We ran r²SCAN on Pt$_{2}$ThSi$_{2}$ (I4/mmm) and found that its E$_{form}$ is -1.08 eV atom⁻¹.
We ran PET-OMat-S (machine-learned potential) on GaAgCoSb (Pmn2$_{1}$) and found that its E$_{form}$ is 0.06 eV atom⁻¹.
We ran PBEsol on chalcopyrite CuAlSe2 (I-42d) and found that its electron effective mass is 0.11 m0.
We ran PET-OMAD-S (machine-learned potential) on Cd$_{6}$SSe$_{2}$Te$_{3}$ (C2) and found that its K$_{0}$ is 61 GPa.
When InN (F$\bar{4}$3m) is calculated with GFN1-xTB (tight binding), the atomic volume is 17.4 Å³ per atom. As measured, InN (P63mc) has a volume of 15.39 Å³/atom (diffraction).
When AlIn$_{5}$P$_{4}$As$_{2}$ (P3m1) is calculated with LDA, the electron effective mass is 0.04 m0.
We ran LAK on fluorite-type CoSi$_{2}$ (pressure: 3 GPa) and found that its DOS within ~0.2 eV of E$_{F}$ is 0.321 states/eV per atom and its average Fermi velocity is 7.847 10⁵ m/s.
When GeSiN2O (Cm) (+2% biaxial strain in the (001) plane) is calculated with PBEsol (remark: doubtful), the E$_{strained}$ − E$_{unstrained}$ is 8.922 meV/atom.